HfNbO4 (space group #166) by LDA -> D(E) averaged from about 0.2 eV below to about 0.2 eV above E_F 0.960 states/eV per atom
Sn2Ge2Se3Te (space group #6), [010], [001] shear strain component = +3.38% by GW (G0W0 from PBE) -> computed band gap E_g 0.81 eV
Cu3MnRhO5 (space group P2/m) by PBE+U -> total magnetic moment per atom 0.30 μ_B/atom
Fe2Co4InAl (space group #166) by WC -> maximum local spin moment 2.768 μ_B
B2NAs (space group #115), biaxially strained by -0.5% in the (110) plane by HSE06 -> computed band gap E_g 0.88 eV
SnO2 (space group #152) by PBE -> total-energy difference E − E_P6222 -140.0 meV atom⁻¹
TaWCN (space group R3m) by PBEsol -> D(E) averaged from about 0.2 eV below to about 0.2 eV above E_F 0.317 states/eV per atom, average Fermi velocity 6.754 10⁵ m/s
alpha-cristobalite SiO2 (space group #92) by PBE (remark: doubtful) -> cell volume per atom 15.2 A^3/atom; vs measured: volume 14.27 Å³/atom (296 K, diffraction)
BN, sheet by PBE -> E_vac − E_CBM 1.15 eV
WSeTe (space group #8), +1.6% (001) biaxial strain, out-of-plane dimension fixed by rVV10 -> ⟨d_NN⟩ 2.644 Å, min. Te–1NN distance 2.752 Å, maximum distance from Te to its first-shell neighbors 2.772 Å
SnSeO4 (space group #62) by MACE-MPA-0 (machine-learned potential) -> bulk elastic modulus 20 GPa
alpha-TeO2 (space group #92), [110] axis strained uniaxially by -2.4% by r²SCAN -> cell volume per atom 14.6 A^3/atom; vs measured: unstrained TeO2 (P41212): volume 14.70 Å³/atom (diffraction)
InLiH2F2 (space group R3m), at 4 GPa by optB88-vdW -> directionally averaged hole effective mass (harmonic mean) 0.805 m_0
BaGeO2S (space group #123) by MACE-MPA-0 (machine-learned potential) -> stiffness matrix element C44 44.37 GPa, ν_H 0.264
Pb2SnCd2Se5 (space group #160) by PW91 -> directionally averaged hole effective mass (harmonic mean) 0.408 m_0
HfSn3O8 (space group P2) by optB88-vdW (remark: doubtful: it includes the strain energy of another functional's geometry) -> enthalpy of formation -2.23 eV atom⁻¹